Calculated properties

The reaction MoCl5 → MoCl4* + Cl* at a full inhibitor layer of methanethiol (bound by MeSH → CH3S* + ½ H2; 7.8 per nm²), less one molecule per cell, on clean Mo(110) surface (lateral cell area 1.54 nm², under 10 Pa of gas) was studied in transition-state theory on rev-vdW-DF2//r2SCAN+rVV10 (remark: not checked against measurements; each molecule is taken to wait as the bound ion; from a constrained structure, not a true saddle; the adsorbed precursor is ionized, so this holds only at about one per cell; the inhibitors move aside, over an unknown barrier; with estimated vibrations), where its Arrhenius activation energy of the reaction from the adsorbed state (400 °C) equals 1.00 eV, its log10 of the rate constant of the reaction from the adsorbed state in s⁻¹ (400 °C) equals 4.5 and its log10 of the forward rate per site in s⁻¹, ignoring the reverse reaction (400 °C) equals 3.9.
the gas-phase reaction ZnCl(NEtMe) → ZnCl + NEtMe was studied in ωB97M(2)//PBE0-D3(BJ) (remark: not checked against measurements), where its bond dissociation enthalpy at 298 K equals 292.5 kJ/mol.
Within PBEsol with a finer k-mesh on r2SCAN+rVV10 geometries, a short-circuited capacitor of tetragonal P42/nmc Hf0.5Zr0.5O2(100) with Ti-terminated TiN(111) electrodes (8 cation planes thick, ordered alloy, clamped to the polar phase's lattice, pseudocubic indices, fourfold axis in the plane along the polar phase's long axis, rock-salt TiN strained to fit the film, abrupt single-domain model) (remark: not checked against measurements; the reference film became distorted at an interface) is found to have an energy relative to the same capacitor with a polar film of 32 meV per formula unit.
Within r²SCAN, an N vacancy near the interface of Al2O3 on GaN(0001) (1.5 Å into the GaN from interface 1, the Ga face, (0001), of GaN against Al2O3, at a site bonded to 4 Ga, Fermi level at the VBM of GaN, against N2 molecules) (remark: one site in one model; not checked against measurements) is found to have a formation energy (charge 0) of 4.08 eV and a formation energy (charge -1) of 6.24 eV.
Within r²SCAN, antipolar orthorhombic (Pbca) HfO2 with Pb on 6.25% of the cation sites and compensating vacancies on 3.12% of the O sites (stress-free, one quasi-random Hf30Pb2O62 cell) (remark: not checked against measurements) is found to have an energy relative to the polar Pca21 phase of -15.4 meV per formula unit.
Within HSE, near-interface Zn_Hf in an a-HfO2/a-In3GaZn2O8 stack (5.8 Å from interface 2 in a-HfO2, coordinated by 6 O) (remark: one site in one model; this method missed its lab check) is found to have an effective correlation energy U (charge -1) of -0.25 eV.
Within DD-r2SCAN, a Co_Hf center in monoclinic HfO2 (total spin moment of 3 μB in the +2 charge state and 2 μB in the +1 charge state, with a metastable structure in the +2 charge state) (remark: the same atoms are lower as another defect; the spin is unsure; such values missed their lab check) is found to have a vertical emission energy if radiative (electron capture at charge +2) of 4.60 eV.
Within PBEsol ΔSCF on r2SCAN+rVV10 geometries, a C atom (bonded to 3 H and Si; C-Si 1.87 Å; one of 5 alike) of intact adsorbed SiMe3(NHSiMe3) on dehydrated amorphous SiO2 with strained, exposed Si sites and 1.4 free OH/nm² (0.69 nm⁻² coverage) (remark: its lab check passed, but had no case like this; one small patch, and a learned potential made the glass; the surface is metastable, as it has a lower form) is found to have a core-level C 1s binding energy (from the vacuum level of the adsorbate-free surface, calibrated to one measured line) of 290.58 eV.
nitrogen in-diffusion at Rh(111) (adsorbed nitrogen at 5.3 atoms per nm² (3 per cell), only the most loosely bound atom below the surface, moving from its most favorable site at most 2.15 Å deep to the most favorable one between 2.15 and 4.3 Å deep) was studied in rev-vdW-DF2 (remark: not checked against measurements), where its overall barrier (without zero-point energy) equals 2.11 eV, its zero-point correction to the barrier equals -0.02 eV and its rate prefactor (300 °C) equals 8e+12 s⁻¹.
The reaction [C5H7O2]* + Mo(C6H6)2 → [C5H7O2]Mo(C6H6)* + C6H6 at a full inhibitor layer of acetylacetone (enol) (bound by Hacac → C5H7O2* + ½ H2; 3.4 per nm²), less one molecule per cell, on bare TiN(100) (1.78 nm² cell, gas at 10 Pa) was studied in transition-state theory on r2SCAN+rVV10 (remark: not checked against measurements; a structure isn't fully relaxed; from a constrained structure, not a true saddle; the top may be a constrained point on the way into the layer; with estimated vibrations), where its log10 of the reaction probability per collision (250 °C) equals -15.6.
an intermediate of the gas-phase ligand exchange MoH2Cp2 + AlH3 → MoH3Cp + AlH2Cp (in the singlet state, with the new bonds and those yet to be cleaved) was studied in PBE0-D3(BJ)//ωB97X-D3(BJ) (remark: not checked against measurements), where its enthalpy at 298 K relative to the separated reactants equals -6.8 kJ/mol.
the reaction Co(Me-amd)* → Co* + Me-amd* on Si-terminated CoSi2(111) (Me-amd: N,N'-dimethylacetamidinate) was studied in harmonic transition-state theory on rev-vdW-DF2 (remark: this method missed its lab check on barriers; no saddle was found on the path), where its log10 of the forward rate constant in s⁻¹ (200 °C) equals 2.3, its log10 of the forward rate constant in s⁻¹ (300 °C) equals 4.2, its log10 of the forward rate constant in s⁻¹ (400 °C) equals 5.5 and its log10 of the backward rate constant in s⁻¹ (300 °C, per site at unit coverages) equals 7.3.
Within RPBE at r2SCAN's lattice, the (C_O + C_Al) complex in corundum (Al2O3) (charge state -3, C1 symmetry) is found to have a bond length C-C (at the defect) of 1.262 Å.
Within DD-PBE0 on HSE06 geometries, interstitial Au in diamond cubic Si [Fd-3m] (charge 0, spin 1/2, about Td symmetry, nucleus: Si with 4 Si at 2.35 to 2.44 Å and 1 Au at 2.77 Å, 2.77 Å from the atom with the most spin, mean of 6 alike) (remark: this charge is never the stable one; probably depends on the cell's size; the isotropic part lacks core polarization) is found to have an isotropic ²⁹Si hyperfine coupling a of -22.4 MHz and an axial ²⁹Si hyperfine coupling b (A∥ = a + 2b) of 0.19 MHz.
Within HISS, an O dangling bond (backed by two Hf) with added H near the interface of amorphous HfO2 on monolayer WSe2 (1.5 Å into the amorphous HfO2 from interface 1) (remark: one site in one model; a lower structure may be missing; not checked against measurements) is found to have a passivation reaction energy (negative if exothermic) exchanging atoms with H2 molecules (Fermi level at mid-gap of monolayer WSe2) of -0.88 eV.
The step running along the [011] direction on the (100) facet of Ir [Fm-3m, no. 225] (no reconstruction, monolayer-high, from the (3 -1 1) vicinal surface with 4.1 Å wide terraces) was studied in r2SCAN+rVV10 on rescaled PBEsol geometries (remark: this method missed its lab check), where its step formation energy per period equals 249 meV and its step formation energy per length equals 91.4 meV/Å.
Within r²SCAN, an O atom (bonded to 1 In, 1 Ga and 1 Zn; to 2 In, 1 Ga and 1 Zn without the defect; 2.51 Å from the defect) at an O vacancy holding one H (charge -1; as H on metal; the missing O was bonded to 2 In and 2 Ga; nearest metals Ga at 1.8 Å, Ga at 2.3 Å, In at 2.5 Å, Zn at 3.4 Å and In at 3.5 Å) in amorphous InGaZnO4 (cooled at 270 K/ps) (remark: not checked against measurements; a learned potential made the glass; the structure isn't a minimum in HSE06; it may ionize in a larger cell; metals trap two of the electrons, and in HSE06 such forms are almost never as stable as charge +1; includes a lasting rearrangement of the glass; without the cell's charged background, about 0.2 eV higher per unit of positive charge; with the core hole its sign may differ) is found to have an initial-state O 1s binding-energy shift (relative to its element's mean in the defect-free film) of -0.51 eV and an initial-state O 1s binding-energy shift (relative to the same atom without the defect) of -0.58 eV.
Within optB88-vdW//rev-vdW-DF2, the reaction SiH2N(C(CH3)(NCH(CH3)2))(CH(CH3)2)* → iPr-amd* + SiH2* on Cu(111) (iPr-amd: N,N'-diisopropylacetamidinate) (remark: the same calculation in rev-vdW-DF2 missed its lab check) is found to have an activation barrier from the adsorbed reactant of 0.84 eV.
The (V_Si + F_C) complex in 4H-CSi (4H, q = -1, Si site (4 × C at 1.88–1.89 Å) + C site (4 × Si at 1.88–1.90 Å)) was studied in r²SCAN, where its Bader charge of Si (mean over 2 atoms 2.4 Å from the defect's centre) equals 2.77 e, its Bader charge of C (one atom 2.5 Å from the defect's centre) equals -2.62 e, its Bader charge of C (mean over 2 atoms 2.6 Å from the defect's centre) equals -2.64 e, its Bader charge of Si (one atom 2.7 Å from the defect's centre) equals 2.64 e, its Bader charge of C (mean over 2 atoms 3.1 Å from the defect's centre) equals -2.74 e and its Bader charge of Si (mean over 2 atoms 3.2 Å from the defect's centre) equals 2.75 e.
Within RPBE-D3//r2SCAN+rVV10, C2H4 adsorbed on amorphous Si3N4 with 4.3 NH2 and 4.3 NH per nm² (coverage 0.86 per nm², reacted: 1 of its C on 1 Si, 1 of its C on 1 N, inserted into a surface bond, and in the surface 1 Si-N bond opened) (remark: not checked against measurements; one small patch, and a learned potential made the glass; the surface is metastable, as it has a lower form; other products may be lower) is found to have a reactive adsorption energy from the gas (negative if exothermic) of -0.35 eV.
Within PBE0-D3(BJ)/SMD//B3LYP-D4, the aqueous cleavage of the Ge-H bond of GeH(GeH3)(OH)-H (a cluster model of germanium) by F⁻ (3 further explicit waters, etchant at 1 mol/L, associative path) (remark: this method missed its lab check; no saddle was found, so a constrained structure stands in for it) is found to have a Gibbs energy of the second transition state relative to the separated reactants (Ge-H breaks, 25 °C) of 144.0 kJ/mol.
Sc/Nb co-doped orthorhombic Pbcn Hf0.5Zr0.5O2 with 12.5% Sc and 12.5% Nb on the cation sites (zero external stress, random alloy modelled by one Hf12Zr12Sc4Nb4O64 SQS) was studied in GGA-PBEsol (remark: not checked against measurements), where its shortest edge of the pseudocubic cell equals 4.903 Å, its middle edge of the pseudocubic cell equals 5.181 Å and its longest edge of the pseudocubic cell equals 5.697 Å.
Within r²SCAN, Au3Ga2Rb [Pnma, no. 62] (cell edges ordered b < c < a) is found to have a lattice constant a of 13.436 Å, a lattice constant b of 5.631 Å and a lattice constant c of 7.041 Å. As measured, it has a = 13.384, b = 5.577, c = 7.017 Å (293 K, diffraction, on the paper's own axes).
Within r²SCAN, a Rh_Ru center in B2 AlRu (remark: not checked against measurements) is found to have an isotropic principal value of the elastic dipole (positive if it expands the crystal) of -0.3 eV.